Ga5PAs4 (space group I-4m2), +1.6% biaxial strain in the (001) plane by HSE06 hybrid DFT → a-axis lattice constant 4.050 Å, c lattice constant 27.81 Å, crystal density 4.944 g/cm³, average nearest-neighbor distance 2.451 Å, shortest Ga nearest-neighbour distance 2.414 Å, d_max from Ga to its first coordination shell 2.468 Å
L12 Pt3Ni (space group Pm-3m, #221) by r2SCAN meta-GGA → a-axis lattice constant 3.852 Å, crystal density 18.70 g/cm³, average nearest-neighbor distance 2.724 Å, mean Pt–neighbor distance (12 nearest neighbors) 2.724 Å
ordered W0.5Mo0.5 (space group P4_2/mmc, #131) by r2SCAN meta-GGA → a-axis lattice constant 5.027 Å, c lattice constant 5.072 Å, crystal density 14.50 g/cm³, average nearest-neighbor distance 2.592 Å
Y2O2Te (space group I4/mmm, #139) by DFT (PBEsol) → a-axis lattice constant 3.889 Å, c lattice constant 12.30 Å, crystal density 6.022 g/cm³, average nearest-neighbor distance 2.459 Å, shortest O nearest-neighbour distance 2.223 Å, d_max from O to its first coordination shell 2.223 Å
KTlS (potassium thallium sulfide) (space group P2_1/m, #11) by HSE06 hybrid DFT → a-axis lattice constant 6.169 Å, lattice parameter b 4.572 Å, c lattice constant 7.559 Å, crystal density 4.696 g/cm³, average nearest-neighbor distance 2.915 Å, β (conventional cell) 113.9 degrees
ordered ScTe0.5Se1.5 (space group P1, #1) by r2SCAN meta-GGA → a-axis lattice constant 6.739 Å, lattice parameter b 6.801 Å, c lattice constant 7.598 Å, crystal density 4.793 g/cm³, average nearest-neighbor distance 2.632 Å, shortest Se nearest-neighbour distance 2.383 Å
intermetallic AgCuZn2 (space group P4/mmm, #123) by r2SCAN meta-GGA → a-axis lattice constant 2.964 Å, c lattice constant 6.357 Å, crystal density 8.987 g/cm³, average nearest-neighbor distance 2.580 Å
CdMnTe2 (cadmium manganese telluride) (space group Pmm2, #25) by HSE06 hybrid DFT (remark: not the ground state) → a-axis lattice constant 4.593 Å, lattice parameter b 4.593 Å, c lattice constant 19.38 Å, crystal density 5.149 g/cm³, average nearest-neighbor distance 2.795 Å
BaSrLuAsO6 (space group F-43m, #216) by r2SCAN meta-GGA → a-axis lattice constant 8.053 Å, crystal density 7.259 g/cm³, average nearest-neighbor distance 2.083 Å
intermetallic RuCuZn2 (space group P4/mmm, #123) by r2SCAN meta-GGA → a-axis lattice constant 3.953 Å, c lattice constant 3.298 Å, crystal density 9.516 g/cm³, average nearest-neighbor distance 2.574 Å
ordered Mg0.8Zn0.2O (space group R-3m, #166), -1.6% (0001) biaxial strain by r2SCAN meta-GGA → a-axis lattice constant 2.932 Å, c lattice constant 36.71 Å, crystal density 4.423 g/cm³, average nearest-neighbor distance 2.082 Å, shortest Mg nearest-neighbour distance 2.070 Å, d_max from Mg to its first coordination shell 2.085 Å
BiSb3STe5 (space group Pm, #6), +1.2% uniaxial strain parallel to [001] by r2SCAN+D3(BJ) → a-axis lattice constant 7.336 Å, lattice parameter b 4.226 Å, c lattice constant 10.68 Å, crystal density 6.399 g/cm³, average nearest-neighbor distance 2.920 Å, shortest Bi nearest-neighbour distance 2.946 Å
AgAu2TeSe3I (space group Cm, #8), +1.5% uniaxial strain parallel to [001] by r2SCAN meta-GGA → a-axis lattice constant 9.882 Å, lattice parameter b 8.414 Å, c lattice constant 5.719 Å, crystal density 7.020 g/cm³, average nearest-neighbor distance 2.555 Å, shortest Au nearest-neighbour distance 2.461 Å
HfSe3 (space group P21/m), -0.5% biaxial strain in the (001) plane by r2SCAN+D3(BJ) → a-axis lattice constant 5.371 Å, lattice parameter b 3.706 Å, c lattice constant 9.480 Å, crystal density 7.374 g/cm³, average nearest-neighbor distance 2.530 Å, shortest Hf nearest-neighbour distance 2.705 Å [observed: HfSe3 (P21/m): a = 5.379 Å (295 K, powder X-ray diffraction, on the paper's own axes)]
WAlO4 (tungsten aluminum oxide) (space group Cmmm, #65) by r2SCAN meta-GGA → a-axis lattice constant 6.333 Å, lattice parameter b 6.636 Å, c lattice constant 2.827 Å, crystal density 7.682 g/cm³, average nearest-neighbor distance 1.896 Å, shortest Al nearest-neighbour distance 1.894 Å [observed: WAlO4 (C2/m): density = 7.69 g/cm³ (single crystal)]
intermetallic ScHfSn (space group P4/nmm, #129) by r2SCAN meta-GGA → a-axis lattice constant 4.232 Å, c lattice constant 7.815 Å, crystal density 8.117 g/cm³, average nearest-neighbor distance 3.007 Å